Calculated properties

Crystal; Space group; System; Method; Result; measured
monoclinic InTaO4; -; geometry: r2SCAN; DD-r2SCANH with spin-orbit coupling; calculated Eg^dir 6.39 eV; -
B20 CoSi; P2_13, no. 198; -; vdW-DF2; "shear modulus of a randomly oriented polycrystal 87.2 GPa; polycrystalline Young's modulus E 223 GPa; aggregate Poisson's ratio 0.275; single-crystal elastic constant C11 266 GPa; single-crystal elastic constant C12 115 GPa; single-crystal elastic constant C13 115 GPa"; C11 345.3 GPa (single crystal, 300 K), C12 131.3 GPa (single crystal, 300 K)
perovskite RbMnF3; Pm-3m; -; PBE0; cell volume per atom 15.4 Å^3/atom; -
hexagonal ReB2; P63/mmc; -; revTPSS; bulk modulus B 361 GPa; bulk modulus 317 GPa (polycrystal, 300 K, resonant ultrasound spectroscopy)
BaSO4; Pnma, no. 62; -; rev-vdW-DF2; cell volume per atom 14.4 Å^3/atom; volume 14.44 Å³/atom (293 K, diffraction)
perovskite NaMnF3; -; -; HSEsol; "shear modulus of a randomly oriented polycrystal 29.7 GPa; polycrystalline Young's modulus E 77.7 GPa; aggregate Poisson's ratio 0.311; single-crystal elastic constant C11 127 GPa; single-crystal elastic constant C12 44.5 GPa; single-crystal elastic constant C13 56.1 GPa"; -
LaPO4; P21/c; -; MS2; formation energy -3.13 eV atom⁻¹; formation enthalpy -3.445 eV/atom (powder, 298 K, oxide melt solution calorimetry)
BaGa2Si2O8; C2/c, no. 15; -; HSE06+D3; cell volume per atom 14.5 Å^3/atom; volume 14.71 Å³/atom (diffraction)